crystal	symmetry	system	theory	remark	result	experimental value
Mn2LaSr2O7	I4mm	FM state	DFT-r2SCAN	-	near-Fermi-level density of states (DOS, window half-width ≈ 0.4 eV) 0.090 states/eV per atom; spin polarisation in the vicinity of the Fermi level 99.90 %; largest local magnetic moment (spin contribution) 3.317 μB	Mn2LaSr2O7 (bilayer Ruddlesden-Popper, tetragonal, type-A AFM, I4/mmm): ordered moment = 2.63 μB (for Mn, 20 K, single crystal neutron diffraction)
WMgSe4	P2/c	-	DFT-r2SCAN	-	near-Fermi-level density of states (DOS, window half-width ≈ 0.4 eV) 0.220 states/eV per atom	-
ordered Al0.5In0.5Bi2Se4	P2/m	uniaxial strain ε = +1% along [100]	DFT-r2SCAN	-	near-Fermi-level density of states (DOS, window half-width ≈ 0.4 eV) 0.355 states/eV per atom; E_strain 0.313 meV atom⁻¹; uniaxial stress (+ tensile, − compressive) 0.352 GPa	-
Pt2Al	Pmma	-3% biaxial strain in the (100) plane	DFT-PBEsol	-	near-Fermi-level density of states (DOS, window half-width ≈ 0.4 eV) 0.245 states/eV per atom; E_strain 33.85 meV atom⁻¹; mean in-plane normal stress in the tension-positive convention -12.55 GPa	-
Fe3W2As	P63/mmc	-	GAM	-	near-Fermi-level density of states (DOS, window half-width ≈ 0.4 eV) 0.779 states/eV per atom; spin polarisation in the vicinity of the Fermi level -26.32 %; largest local magnetic moment (spin contribution) 2.333 μB	-
ordered Ta0.5Nb0.5	I41/amd	-	DFT-r2SCAN	-	near-Fermi-level density of states (DOS, window half-width ≈ 0.4 eV) 1.352 states/eV per atom	-
Fe13Ge3	Pm-3m	+1.5% biaxial strain in the (001) plane	DFT-HSE06	-	near-Fermi-level density of states (DOS, window half-width ≈ 0.4 eV) 0.320 states/eV per atom; spin polarisation in the vicinity of the Fermi level -26.32 %; largest local magnetic moment (spin contribution) 3.043 μB	-
AlAgY	Pnma	-	BLYP	-	near-Fermi-level density of states (DOS, window half-width ≈ 0.4 eV) 0.669 states/eV per atom	-
Zn2NiCoSc2	Pmma	-	DFT-PBEsol	-	near-Fermi-level density of states (DOS, window half-width ≈ 0.4 eV) 0.846 states/eV per atom	-
Sn3TaS8	P-3m1	(0001) in-plane biaxial strain of -1%	rev-vdW-DF2	-	near-Fermi-level density of states (DOS, window half-width ≈ 0.4 eV) 0.187 states/eV per atom; E_strain 2.282 meV atom⁻¹; mean in-plane normal stress in the tension-positive convention -1.636 GPa	-
Co8WNbTa2	P-4m2	-	AM05	-	near-Fermi-level density of states (DOS, window half-width ≈ 0.4 eV) 1.540 states/eV per atom	-
C4N5S3	P-1	at 4 GPa	DFT (LDA)	-	near-Fermi-level density of states (DOS, window half-width ≈ 0.4 eV) 0.139 states/eV per atom	-
ordered Ti2Zn0.5Cd0.5	Pmmn	-	DFT-PBEsol	-	near-Fermi-level density of states (DOS, window half-width ≈ 0.4 eV) 0.855 states/eV per atom	-
ordered Zr0.375Hf0.625Si	Pm	at the lattice parameters of Zr3Ti5Si8	DFT-r2SCAN	-	near-Fermi-level density of states (DOS, window half-width ≈ 0.4 eV) 0.238 states/eV per atom	-
RuPdF6	P-3	-	BEEF-vdW	-	near-Fermi-level density of states (DOS, window half-width ≈ 0.4 eV) 0.510 states/eV per atom; spin polarisation in the vicinity of the Fermi level -47.25 %; largest local magnetic moment (spin contribution) 1.022 μB	-
Pt2MnZr	Pmmm	(001) in-plane biaxial strain of +1%	r2SCAN-L	not the ground state	near-Fermi-level density of states (DOS, window half-width ≈ 0.4 eV) 0.766 states/eV per atom; largest local magnetic moment (spin contribution) 2.975 μB	-
Pt2Cr	I4/mmm	-	DFT-PBEsol	-	near-Fermi-level density of states (DOS, window half-width ≈ 0.4 eV) 0.723 states/eV per atom; largest local magnetic moment (spin contribution) 2.057 μB; orbital moment of the most magnetic element 0.030 μB	-
GeSi3C3Sn	P3m1	-	r2SCAN+rVV10	-	near-Fermi-level density of states (DOS, window half-width ≈ 0.4 eV) 0.114 states/eV per atom	-
Zn6HfY5	Immm	-	DFT-PBEsol	-	near-Fermi-level density of states (DOS, window half-width ≈ 0.4 eV) 0.857 states/eV per atom	-
Ni4PtCoW6	Amm2	(100) in-plane biaxial strain of -4.5%	r2SCAN+SOC	-	near-Fermi-level density of states (DOS, window half-width ≈ 0.4 eV) 0.788 states/eV per atom	-
Ni12AlP3	P4/mmm	at 12 GPa	r2SCAN+rVV10	-	near-Fermi-level density of states (DOS, window half-width ≈ 0.4 eV) 0.674 states/eV per atom	-
Sn3Rh6SrAs	P-6m2	shear strain of +6.75% between the [11-20] and [1-100] directions	optB86b-vdW	-	near-Fermi-level density of states (DOS, window half-width ≈ 0.4 eV) 0.464 states/eV per atom	-
PdCo3Te8	C2/m	-	WC	-	near-Fermi-level density of states (DOS, window half-width ≈ 0.4 eV) 0.594 states/eV per atom	-
BiCd2Ag3O6	C2/m	-	r2SCAN-L	-	near-Fermi-level density of states (DOS, window half-width ≈ 0.4 eV) 0.225 states/eV per atom	-